In experiments on bulk Ag2GeS3 (Cmc21), the smallest direct gap is 2.13 eV (powder, UV-vis diffuse reflectance). According to DFT-PBEsol, the (0 1 0) Ag₂GeS₃ surface (Cc, monoclinic) (d_slab = 12.1 Å) has a theoretical smallest direct gap of 0.887 eV.
At the PET-MAD-S 1.6 (machine-learned potential) level, KHBr2 (I4/mcm) shows a c44 of 5.92 GPa, a Poisson's ratio (Voigt–Reuss–Hill average) of 0.256, a vL (polycrystal) of 2.846 km s⁻¹, a transverse sound velocity vt of the polycrystalline aggregate of 1.629 km s⁻¹ and a Debye temperature from elastic constants of 178.1 K.
At the HISS level, Pt₅Ni₇ (C2/m, monoclinic) shows a magnetic moment per atom of 0.74 μB/atom.
According to mBEEF, a neutral oxygen vacancy in Sc₆Ga₂O (Fm3̄m, cubic) (supercell size: 36 atoms) has a DOS within ~0.4 eV of EF of 0.999 states/eV per atom.
According to HSE12, the (0 0 1) PdHg surface (P2₁3, cubic) (d_slab = 13.0 Å) has a theoretical energy gap of 0.00 eV.
According to vdW-DF2, HfTeSe₄ (P2/m, monoclinic) has an effective mass of electrons of 0.18 m_e.
At the PET-OMAD-S (machine-learned potential) level, Ca₂AgAu₃Ge₂S₈ (P2, monoclinic) (remark: doubtful: the cell and its end members may not have kept one structure) shows a mixing energy relative to CaAg₂GeS₄ and CaAu₂GeS₄ in the I222 structure of 5.901 meV/atom.
At the WC level, B2 VRu (Pm3̄m, cubic) shows a DOS within ~0.2 eV of EF of 1.664 states/eV per atom and an average band velocity magnitude at EF of 3.012 10⁵ m/s.
At the DFT (r2SCAN) level, rhodium-site iridium in YbRh₂ (Fd3̄m, cubic) (substitution level 1/16) (remark: doubtful; 4f moments left out) shows a total spin moment per cell of 2.15 μB.
At the DFT (r2SCAN) level, TaWN₂ (P3m1, trigonal) shows a unit-cell parameter a of 3.038 Å, a lattice parameter c of 12.38 Å, a D_calc of 13.19 g/cm³, a mean nearest-neighbour distance of 1.964 Å and a smallest interatomic separation of 1.947 Å.
According to DFT-PBEsol, the (0 1 0) ErSeO₃Cl surface (Pnma, orthorhombic) (d_slab = 10.4 Å) has a highest spin magnetic moment among all atomic sites of 2.857 μB.
According to r²SCAN0, vanadium-site hafnium (site 3 of 3) in Ba₂V₃O₉ (P2₁, monoclinic) (substitution level 1/6) has a theoretical gap between the highest occupied and lowest unoccupied levels of 4.744 eV, a total spin moment per cell of 1 μB and a highest spin magnetic moment among all atomic sites of 1.019 μB.